{"formula": "Ba3BO3P", "sg": "P63/mmc, no. 194", "xc": "HSE06", "calculated Eg (direct) [eV]": 2.52}
{"formula": "ZnBeTe2", "sg": "I-42d", "xc": "HSE06", "calculated Eg (direct) [eV]": 2.87}
{"formula": "ordered Cs0.5Li0.5YS2", "sg": "Cmcm, no. 63", "xc": "r²SCAN+rVV10", "calculated Eg (direct) [eV]": 2.36}
{"formula": "Cs2Ba2O3", "sg": "P21/c", "xc": "HSE06", "calculated Eg (direct) [eV]": 3.14}
{"formula": "BeBaSiO4", "sg": "Cm, no. 8", "xc": "HSE06", "calculated Eg (direct) [eV]": 6.38}
{"formula": "CdSr3S4", "sg": "Pmmm, no. 47", "xc": "HSE06", "calculated Eg (direct) [eV]": 2.82}
{"formula": "MnZn4Te4Se", "sg": "I-4, no. 82", "xc": "HSE06", "calculated Eg (direct) [eV]": 2.44, "calculated Eg (with SOC) [eV]": 2.25}
{"formula": "Sc2(SeO3)2(SeO4)", "sg": "P21/c", "xc": "HSE06", "calculated Eg (direct) [eV]": 5.73}
{"formula": "Cr2P3O11", "sg": "C2/c, no. 15", "xc": "r²SCANh", "calculated Eg (direct) [eV]": 0.54, "ρ [g/cm^3]": 3.27, "signed distance to the hull of all other phases (positive above) [meV per atom]": 32}
{"formula": "manganese tungstate", "sg": "P2/c, no. 13", "xc": "r²SCAN+U", "calculated Eg (direct) [eV]": 2.68}
{"formula": "stannite-type GaZn2CuSe4", "xc": "HSE06", "calculated Eg (direct) [eV]": 1.76, "calculated Eg (with SOC) [eV]": 1.68, "ρ [g/cm^3]": 5.31, "signed distance to the hull of all other phases (positive above) [meV per atom]": 3}
{"formula": "chalcopyrite copper aluminum diselenide", "lab value": "band gap 2.67 eV (295 K), band gap 2.71 eV (chalcopyrite)", "xc": "HSE06", "calculated Eg (direct) [eV]": 2.28, "calculated Eg (with SOC) [eV]": 2.24}